Compound & Space group & Method & Volume [Å³ per atom] & expt. \\
\hline
Cr3N4 & P-6m2 & r²SCAN & 8.2 & - \\
1T-GeS₂ & - & r²SCAN+D4 & 19.9 & GeS2 (I-42d): volume = 22.88 Å³/atom (diffraction) \\
MnIn₁₆Ga₁₈SiAs₃₆ & #6 & r²SCAN+rVV10 & 24.9 & - \\
W₂CoGa intermetallic & #129 & r²SCAN & 14.5 & - \\
LiMo3B8 & C2/m & r²SCAN & 8.5 & - \\
silver titanium tin telluride (Ag₄TiSn₃Te₈) & #166 & r²SCAN & 27.3 & - \\
FeNiGa₄ intermetallic & #123 & r²SCAN+rVV10 & 14.9 & - \\
titanium niobium carbide (TiNb₂C₂) & #166 & r²SCAN & 12.5 & - \\